Simulation summary

rhombohedral ordered MgS<sub>0.2</sub>Se<sub>0.2</sub>Te<sub>0.6</sub> in No. 160, +1.6% uniaxial strain parallel to [0001]; PBEsol+D3(BJ); mean atomic volume: 28.6 Å³ per atom
cubic ZrAuIn in No. 216, ε<sub>biax</sub> = -0.75% in the (111) plane; LDA; mean atomic volume: 21.2 Å³ per atom
orthorhombic WGe<sub>5</sub>C<sub>6</sub> in No. 21; PBEsol (remark: without LO-TO splitting); ω<sub>max</sub>(Γ): 761 1/cm
monoclinic tellurium dioxide (TeO<sub>2</sub>) in No. 5; optB88-vdW; mean atomic volume: 15.4 Å³ per atom; vs measured: TeO2 (P41212): volume 14.70 Å³/atom (diffraction)
rhombohedral CsBa<sub>2</sub>O<sub>6</sub>At in No. 148; PBEsol; hole effective mass (harmonic mean over directions): 1.762 m_e; polycrystalline shear modulus in the Voigt-Reuss-Hill approximation: 16.62 GPa; polycrystalline Young's modulus (Hill): 44.27 GPa; C11: 87.47 GPa; C12: 42.45 GPa
tetragonal RuNi<sub>2</sub>Si<sub>3</sub> in No. 123, at the lattice parameters of RuNi<sub>2</sub>Ga<sub>3</sub>; MVS; near-Fermi-level density of states (DOS, window half-width ≈ 0.2 eV): 0.313 states/eV per atom
NaGaAs in C2/m, -3% biaxial strain in the (001) plane, other dimensions held; r2SCAN (remark: without LO-TO splitting); ω<sub>max</sub>(Γ): 284 1/cm
tetragonal Y<sub>2</sub>NiGa in No. 123; HISS; calculated energy band gap: 0.00 eV
orthorhombic ordered Ba<sub>0.5</sub>Sr<sub>0.5</sub>Ir<sub>2</sub>Ge<sub>2</sub> in No. 65, at the lattice parameters of SrCaIr<sub>4</sub>Ge<sub>4</sub>; MACE-MPA-0 (machine-learned potential) (remark: without LO-TO splitting); ω<sub>max</sub>(Γ): 238 1/cm
rhombohedral ordered AlAs<sub>0.4</sub>P<sub>0.6</sub> in No. 160, ε<sub>biax</sub> = +0.75% in the (0001) plane; r2SCAN; out-of-plane strain normal to (0001): -0.368 %
orthorhombic BaMg<sub>2</sub>O<sub>3</sub> in No. 71, ε<sub>biax</sub> = -0.8% in the (100) plane; PBEsol; energy relative to the unstrained structure: 1.056 meV atom⁻¹; mean biaxial stress (tension positive): -1.447 GPa
cubic Ba<sub>2</sub>AlAsO<sub>6</sub> in No. 225; HSEsol; conduction-band effective mass: 0.26 m_e
SrCaMgAsSb in Cmc21; PET-OMat-S (machine-learned potential); mean atomic volume: 29.9 Å³ per atom
SrCa2LiN in P4/mmm, no. 123, on the lattice of SrCa2AgN; PBEsol; basal-plane resistivity due to electron-phonon scattering at 300 K: 24.09 μΩ cm; phonon contribution to the c-axis resistivity at 300 K: 22.57 μΩ cm; electron-phonon coupling constant λ: 0.213; 300 K electron mean free path: 7.866 nm
tetragonal Al<sub>2</sub>SiTe in No. 122; HSE06 (remark: doubtful); conduction-band effective mass: 0.33 m_e
MgHg5Se4Te2 in P3m1, +2% biaxial strain in the (0001) plane; PET-MAD-S 1.6 (machine-learned potential); mean atomic volume: 31.9 Å³ per atom
chalcopyrite BeSnP<sub>2</sub>; PBEsol; bulk modulus K: 78 GPa
tetragonal Zn<sub>2</sub>OS in No. 122; rMS-RPBEl; hole effective mass (harmonic mean over directions): 0.473 m_e
tetragonal TiPt<sub>6</sub>Pd in No. 123, pressurized to 10 GPa; EAM (force field); wavenumber of the lowest-lying optical phonon at the Brillouin zone centre (negative if imaginary): 73.28 1/cm
orthorhombic HgBe<sub>3</sub>S<sub>2</sub>Se<sub>2</sub> in No. 25, ε<sub>biax</sub> = -1.6% in the (001) plane; LDA; energy relative to the unstrained structure: 3.497 meV atom⁻¹; mean biaxial stress (tension positive): -1.984 GPa
cubic ReSTe in No. 216; r2SCAN; lattice constant a: 10.14 angstrom; mass density: 8.825 g/cm3; average nearest-neighbor distance ⟨d<sub>NN</sub>⟩: 2.494 angstrom; vs measured: a = 10.044 Å (296 K, diffraction)
tetragonal Nb<sub>3</sub>Se<sub>2</sub> in No. 139; r2SCAN+rVV10 (remark: without LO-TO splitting); ω<sub>max</sub>(Γ): 290 1/cm
rhombohedral Mg<sub>3</sub>GeN<sub>3</sub> in No. 148; r2SCAN; hole effective mass (harmonic mean over directions): 1.172 m_e
rhombohedral Sn<sub>6</sub>PbSi<sub>3</sub> in No. 160; HSE12; calculated energy band gap: 0.00 eV
orthorhombic ordered Zn<sub>0.25</sub>Cd<sub>0.75</sub>S<sub>0.5</sub>Te<sub>0.5</sub> in No. 42; HLE16 (remark: doubtful); hole effective mass (harmonic mean over directions): 0.448 m_e
NbSi3C4 in R3m; GFN1-xTB (tight binding); mean atomic volume: 11.9 Å³ per atom
rhombohedral Hf<sub>2</sub>In<sub>2</sub>N in No. 166; PBEsol (remark: without LO-TO splitting); ω<sub>max</sub>(Γ): 539 1/cm
MgCd2ZnO4 in R3m; PBEsol (remark: doubtful: the gap is so narrow that the bands may be crossed or inverted); calculated lowest direct band-gap energy E<sub>dir</sub>: 0.136 eV
tetragonal Sr<sub>2</sub>Ca<sub>2</sub>P<sub>2</sub>S in No. 139; GLLB-SC; calculated lowest direct band-gap energy E<sub>dir</sub>: 2.556 eV
trigonal Hf<sub>3</sub>C<sub>2</sub>P in No. 164; r2SCAN+D3(BJ)-ATM; formation energy per atom: -1.23 eV per atom
orthorhombic MgRuSn in No. 47, at the lattice parameters of MgRuGa; PET-OMat-S (machine-learned potential); wavenumber of the lowest-lying optical phonon at the Brillouin zone centre (negative if imaginary): 113.9 1/cm
AgNi2AlO4 in I-42m, -1.2% biaxial strain in the (110) plane; HSE06; mean atomic volume: 12.0 Å³ per atom